formula  symmetry  case  theory  remark  result  experiment
iron metagermanate clinopyroxene  C2/c  -  PBE+U  -  largest spin moment on one atom 3.750 μB  -
Na3Cr3GeO8  P2/m  -  PW91  -  largest spin moment on one atom 2.663 μB  -
rhombohedral CrZnTe2  R-3m  -  HSE06 hybrid DFT  not the ground state  largest spin moment on one atom 3.732 μB  -
calcite-type ferric borate  -  spins antiparallel between neighbouring (0001) planes  r2SCAN meta-GGA  -  largest spin moment on one atom 4.109 μB; energy relative to the ferromagnetic start -169.6 meV per Fe atom  FeBO3 (R-3c): ordered moment 4.7 μB (for Fe, at 77 K)
La2NiO4  Fmmm  +4.5% shear strain between [110] and [001]  r2SCAN meta-GGA  -  largest spin moment on one atom 1.504 μB  unstrained La2NiO4 (P42/ncm): ordered moment 1.7 μB (for Ni, roughly)
GeCrTe3  -  free-standing 2D crystal  DFT (PBEsol)  -  largest spin moment on one atom 2.796 μB  -
MnSO4  Cmcm  -  LAK  -  largest spin moment on one atom 4.605 μB  ordered moment 4.8 μB (orthorhombic, for Mn, 4.2 K)
Ba3RhMn2O9  R3m  -  DFT (PBE)  -  largest spin moment on one atom 2.503 μB  -
orthorhombic Cs2Cu3FeO4  Ibam  -  PBE+U  -  largest spin moment on one atom 4.060 μB  -
hexagonal Eu5Ag19B6  P6/mmm  -  PBE+U  -  largest spin moment on one atom 6.790 μB  -
rhombohedral AgFeC2O6  R-3  -2% [0001] uniaxial strain  DFT (PBE)  not the ground state  largest spin moment on one atom 3.803 μB; energy relative to the unstrained cell 0.689 meV/atom; uniaxial stress, positive in tension -0.990 GPa  -
NaLiCr2F8  Immm  +0.8% biaxial strain in the (100) plane  revPBE  -  largest spin moment on one atom 2.771 μB  -